compound & space group & measured & method & theoretical band gap [eV] \\
\hline
PbS₂ (lead sulfide) & Pa3̄, no. 205 & - & HSE06 with spin-orbit coupling & 1.00 \\
Ti-Nb-Al compound Ti₂Nb₃Al & P3̄m1, no. 164 & - & r2SCAN meta-GGA & 0.00 \\
Pb₂NaIO₆ & Pa3̄, no. 205 & - & r2SCAN meta-GGA & 3.19 \\
SnHg₂SiP₄ & I4̄, no. 82 & - & DD-r2SCANH with spin-orbit coupling & 1.12 \\
Mg₃GeSb₄B₄F₃₄ & P1, no. 1 & - & DD-r2SCANH with spin-orbit coupling & 8.49 \\
ZrTiO4 & P2/c & ZrTiO4 (alloy, Pbcn): band gap 3.65 eV (diffuse reflectance at room temperature) & r2SCAN meta-GGA & 3.25 \\
RbHf₆O₂C₃N₆F₁₅ & P6̄m2, no. 187 & - & r2SCANh & 4.53 \\
Ni2GeO4 & Fd-3m & - & HSE06 hybrid DFT & 3.88 \\
MgCdAs₄ (magnesium cadmium arsenide) & F222, no. 22 & - & r2SCAN+rVV10 & 1.19 \\
pyrochlore Ti₂Gd₂O₇ & - & band gap 3.5 eV (cubic pyrochlore) & HSE06 hybrid DFT & 4.42 \\
BaSrHgGe & P4/nmm & - & r2SCAN meta-GGA & 0.11 \\
GeSbTe₃ & C2/m, no. 12 & - & HSE06+D3 & 0.31 \\
Be₇SiN₆ & Pmm2, no. 25 & - & r2SCAN meta-GGA & 3.48 \\
CsMgH₃ (cesium magnesium hydride) & P6₃/mmc, no. 194 & - & HSE06 hybrid DFT & 4.17 \\
V₃Zn₃Na₄O₁₂Cl & P6₃, no. 173 & - & HSE06 hybrid DFT & 5.20 \\
Nb₇TaGa₈Ba₁₆O₄₈ & P3m1, no. 156 & - & r2SCAN meta-GGA & 3.64 \\